CaMgLa2O5 [Immm]
functional: DD-r2SCANH
theoretical direct band gap: 5.135 eV

CsH3Cd2S2O10 [C2/m]
functional: PBEsol
electron effective mass: 0.48 m₀

AgFeSnSe4 [Imma]
functional: PET-OMat-S (machine-learned potential)
frequency of the lowest Γ-point optical mode (negative values denote imaginary frequencies): 49.68 cm^-1

Ba2LaAcO4Br2 [Amm2]
functional: MACE-MPA-0 (machine-learned potential)
frequency of the lowest Γ-point optical mode (negative values denote imaginary frequencies): 30.08 cm^-1

Ba3In2O6 [I4/mmm], +0.75% uniaxial strain parallel to [100]
functional: PBEsol
hole effective mass m_h* harmonically averaged over directions: 0.942 m₀
E(ε) − E(0): 0.161 meV per atom
σ_uniaxial (tensile > 0): 0.455 GPa

VW3Se5Te3 [P3m1]
functional: r2SCAN+rVV10
D(E) averaged from about 0.4 eV below to about 0.4 eV above E_F: 0.461 states/eV per atom
spin polarization near the Fermi level: 23.06 %
largest local spin magnetic moment μ_spin: 1.504 Bohr magnetons

GeAs2Te4 [R-3m], +1% isotropic strain within the (0001) plane
functional: rev-vdW-DF2
average volume per atom: 28.0 Å³/atom

γ-glycine (C2H5NO2), at 2 GPa
functional: MACE-MPA-0+D3(BJ) (machine-learned potential)
average volume per atom: 7.7 Å³/atom
expt.: C2H5NO2 (P31) at ambient pressure: volume = 7.71 Å³/atom (100 K, diffraction)

Cu3NS4 [I-42m], on the lattice of Cu3BS4
functional: LDA
D(E) averaged from about 0.2 eV below to about 0.2 eV above E_F: 0.340 states/eV per atom

BaSrCa2Zn4Ge4 [C2/m]
functional: PBEsol
formation energy per atom: -0.54 eV per atom

NbW7 [P4/mmm], at 4 GPa
functional: r²SCAN
D(E) averaged from about 0.2 eV below to about 0.2 eV above E_F: 0.340 states/eV per atom

HfMnRhFe [F-43m]
functional: PBEsol
frequency of the lowest Γ-point optical mode (negative values denote imaginary frequencies): 172.0 cm^-1

PdS [P63/mmc], +1% isotropic strain within the (0001) plane
functional: PBEsol
strain along the (0001) plane normal: -1.046 %

B1 InP
functional: LDA (VWN)
D(E) averaged from about 0.2 eV below to about 0.2 eV above E_F: 0.552 states/eV per atom
mean magnitude of the group velocity on the Fermi surface: 7.498 10⁵ m/s

Sc2MnCuSi4 [Amm2], +1.2% isotropic strain within the (001) plane
functional: r²SCAN
D(E) averaged from about 0.2 eV below to about 0.2 eV above E_F: 0.445 states/eV per atom
E(ε) − E(0): 4.094 meV per atom
half-trace of the in-plane stress tensor (compression negative): 3.909 GPa

CsAg2AuS2 [C2/c]
functional: MACE-MPA-0 (machine-learned potential)
frequency of the lowest Γ-point optical mode (negative values denote imaginary frequencies): 14.01 cm^-1